Within SevenNet-0 (machine-learned potential), MnPtNi6 (Fm-3m) is found to have an atomic volume of 12 Å³ per atom.

GaBP2 (#115) was studied in r2SCAN+D4, where its atomic volume equals 15 Å³ per atom.

Within PBEsol, Fe2IrCo (Cmmm) is found to have an atomic volume of 12 Å³ per atom.

β-SrSi2 (ε_biax = +1.5% in the (110) plane) was studied in PBE, where its atomic volume equals 24 Å³ per atom. In experiments on unstrained SrSi2 (I41/amd), the volume is 22.63 Å³/atom (diffraction).

Within LDA, VNbS4 (#65) is found to have an atomic volume of 18 Å³ per atom.

NaAgCl2 (P4/mmm) was studied in PBE, where its atomic volume equals 22 Å³ per atom.

C3Si5 (#160) was studied in GFN1-xTB (tight binding), where its atomic volume equals 14 Å³ per atom.

SiNb2N3 (#164) (ε_biax = -1.2% in the (0001) plane) was studied in PBE, where its atomic volume equals 10 Å³ per atom.

Within LDA, ordered CdS0.5Se0.5 (#156) is found to have an atomic volume of 26 Å³ per atom.

Within PBE, δ-MoN (#186) (ε_biax = -0.5% in the (0001) plane) is found to have an atomic volume of 10 Å³ per atom. Experiment gives unstrained MoN (P63mc) a volume of 10.01 Å³/atom (diffraction).

Sr2NbRuO6 (C2/m) was studied in MACE-MPA-0 (machine-learned potential), where its atomic volume equals 13 Å³ per atom.

Within PBE, Zr2Ti4NbN7 (#166) (at 3 gigapascals) is found to have an atomic volume of 10 Å³ per atom.

Mg6ZnS7 (#166) was studied in PBE, where its atomic volume equals 18 Å³ per atom.

ZrNiCu (#189) (uniaxial [1-100] strain of +1.5%) was studied in PBE, where its atomic volume equals 15 Å³ per atom.

Within PBEsol, Ba4HfSnPb2O12 (P4/mmm) is found to have an atomic volume of 15 Å³ per atom.

Within PET-OMAD-S (machine-learned potential), Li3PS2Se2 (P-42m) (Cmm2 order with 57% unlike pairs) (remark: doubtful: the cells may differ in a second way, such as a distortion that only some of them made, so their differences needn't come from the stated change) is found to have an atomic volume of 21 Å³ per atom.